At the PET-MAD-S 1.6 (machine-learned potential) level, PbSnSTe [Pmmn] shows an E_f of -0.46 eV/atom.
At the PET-OMAD-S (machine-learned potential) level, CsKPdCl4 (cesium potassium palladium chloride) [Imma] shows an E_f of -1.42 eV/atom.
According to WC, HfTi2N3 [I4/mmm] (remark: doubtful: it includes the strain energy of another functional's geometry) has an E_f of -2.14 eV/atom.
At the MACE-MPA-0 (machine-learned potential) level, AlGaNP [Pmn21] shows an E_f of -0.49 eV/atom.
At the DFT-PBE level, PdPb2 [I4/mcm] (remark: doubtful: it includes the strain energy of another functional's geometry) shows an E_f of -0.18 eV/atom.
According to optB88-vdW, CsRb4Ca2As3 (cesium rubidium calcium arsenide) [I4/mmm] (remark: doubtful: it includes the strain energy of another functional's geometry) has an E_f of -0.65 eV/atom.
Experimentally, TeO2 (P43212) has a formation enthalpy of -322.7 kJ/mol (298.15 K). At the DFT-r2SCAN level, γ-TeO2 [P212121] (remark: doubtful: it includes the strain energy of another functional's geometry) shows an E_f of -1.11 eV/atom.
According to DFT-PBEsol, In2GaAl3Sb6 (indium gallium aluminum antimonide) [Cm] has an E_f of -0.09 eV/atom.
At the DFT (LDA) level, a sheet of InS [P63/mmc] (1 layer) (remark: doubtful: it includes the strain energy of another functional's geometry) shows an E_f of -0.59 eV/atom.
Experimentally, As2S3 (orpiment, P21/c) has a formation enthalpy of -96.2 kJ/mol (298.15 K). At the DFT (LDA) level, As2S3 [Pnma] (remark: doubtful: it includes the strain energy of another functional's geometry) shows an E_f of -0.23 eV/atom.
At the LAK level, PdSe2 [Pa-3] (remark: doubtful: it includes the strain energy of another functional's geometry) shows an E_f of -0.19 eV/atom.
At the DFT-r2SCAN level, MgZn2Te3 (magnesium zinc telluride) [Imm2] shows an E_f of -0.72 eV/atom.
According to revPBE, Sc2GeSiO7 [Cm] (remark: doubtful: it includes the strain energy of another functional's geometry) has an E_f of -2.65 eV/atom.
According to BLYP, TiV3O8 (titanium vanadium oxide) [C2/m] (remark: doubtful: it includes the strain energy of another functional's geometry) has an E_f of -2.70 eV/atom.
At the PET-OMat-S (machine-learned potential) level, AlIn3P2As2 [Pm] shows an E_f of -0.30 eV/atom.
According to DFT-r2SCAN, Si3As4 [P-43m] has an E_f of -0.06 eV/atom.